DFT results

## Ruddlesden–Popper Ti3La2Li2O10
DFT-PBEsol results
mean atomic volume: 11.4 Å³/atom

## Zr2CN (R-3m, #166), -0.5% (0001) biaxial strain
PET-MAD-S 1.6 (machine-learned potential) results
mean atomic volume: 12.5 Å³/atom

## TaSiC2 (P63mc, #186)
PET-MAD-S 1.6 (machine-learned potential) results
mean atomic volume: 12.3 Å³/atom

## Si3Ge2Sn (P3m1, #156)
DFT-PBE results
mean atomic volume: 23.9 Å³/atom

## AgLuS2 (I41/amd, #141)
DFT-r2SCAN results
mean atomic volume: 21.1 Å³/atom

## chalcopyrite silver aluminium sulfide (I-42d, #122)
DFT-PBEsol results
mean atomic volume: 20.7 Å³/atom
lab value: volume 20.80 Å³/atom (diffraction)

## AlCuPtRh (F-43m, #216)
DFT-PBE results
mean atomic volume: 14.3 Å³/atom

## molybdenum monoboride (I41/amd, #141), -0.8% (001) biaxial strain
PET-OMAD-S (machine-learned potential) results
mean atomic volume: 10.1 Å³/atom
lab value: unstrained MoB (I41/amd): volume 10.23 Å³/atom (diffraction)

## VTiS2Se2 (P3m1, #156)
PBE+D3(BJ) results
mean atomic volume: 18.7 Å³/atom

## GeSi2O6 (C2, #5), -3% (001) biaxial strain
rigid-ion Morse (force field) results
mean atomic volume: 13.0 Å³/atom

## Hf2VCN2 (Imm2), -1.5% biaxial strain in the (010) plane
DFT-r2SCAN results
remark: not the ground state; doubtful
mean atomic volume: 10.7 Å³/atom

## yttrium niobate (Cmmm, #65), at 6 GPa
LAK results
mean atomic volume: 13.1 Å³/atom
lab value: YNbO4 (C2/c) at ambient pressure: volume 12.36 Å³/atom (diffraction)

## ferroelectric lithium tantalate
SevenNet-l3i5 (machine-learned potential) results
mean atomic volume: 10.9 Å³/atom
lab value: volume 10.56 Å³/atom (diffraction)

## ZrCo6SiGe5 (P6mm, #183), -3% (0001) biaxial strain
LAK results
mean atomic volume: 12.6 Å³/atom

## ordered In0.5Ga0.5YN2 (P-42m, #111), +0.75% (100) biaxial strain
SevenNet-0+D3(BJ) (machine-learned potential) results
mean atomic volume: 16.0 Å³/atom

## WMo2 (I4/mmm)
EAM (force field) results
mean atomic volume: 15.8 Å³/atom